Calculated properties

According to r2SCAN, ordered Cs0.5Rb0.5F2 (space group P4/mmm) has an energy relative to the Cmmm order of -0.571 meV/atom. According to SevenNet-0+D3(BJ) (machine-learned potential), C4H2N2O4 (space group P21/c) (at 1.5 gigapascals) has a volume of 9.3 Å³ per atom. When C4H2N2O4 (P21/c) at ambient pressure is measured, the volume is 10.12 Å³/atom (293 K, diffraction). According to PET-OMat-S (machine-learned potential), CdGe3C2 (space group P3m1) has a volume of 17.4 Å³ per atom. At the r2SCAN level, RhNi4 (space group I4/mmm) shows a volume of 11.3 Å³ per atom. At the PET-OMat-S (machine-learned potential) level, La2PdPtGe2N2 (space group P-4m2) (under uniaxial strain of +1.6% in the [110] direction, other dimensions fixed) shows an energy relative to the unstrained cell of 2.223 meV/atom and a uniaxial stress, positive in tension of 2.346 GPa. According to r2SCAN+D3(BJ), C8H8Br4 (space group P21/c) has a lattice constant a of 6.535 Å, a lattice constant b of 12.35 Å, a lattice constant c of 8.213 Å, a density of 2.682 g/cm³, a mean distance to the nearest neighbour of 1.301 Å and a β of the conventional cell of 127.6 °. Measurements on C8H8Br4 (P21/c) find a = 6.603 Å (173 K, X-ray diffraction, on the paper's own axes). At the HSEsol level, Ba2SrTlO (space group P4/mmm) shows a lowest optical phonon at the zone centre (negative if imaginary) of 49.89 cm⁻¹. At the PBEsol level, Ta4Mo3Ir (space group Pmmm) shows a bulk modulus of 261 GPa. At the SevenNet-0 (machine-learned potential) level, Ga7N6Sb (space group R3m) shows an elastic constant C44 of 14.88 GPa, a Poisson's ratio (Hill average) of 0.337, a longitudinal speed of sound in a polycrystal of 4.829 km/s, a transverse speed of sound in a polycrystal of 2.396 km/s and an elastic Debye temperature of 332.5 K. According to PBEsol, SrCuSe2 (space group P4/mmm) (remark: without LO-TO splitting) has a top optical phonon of 227 cm⁻¹. At the LDA level, Ta2Co2AlSb (space group I-42d) shows a calculated band gap of 0.86 eV. According to r2SCAN, AgNi2AsO6 (space group R3) (spins alternating (10-11) planes) has a net moment of 0.20 μB per atom.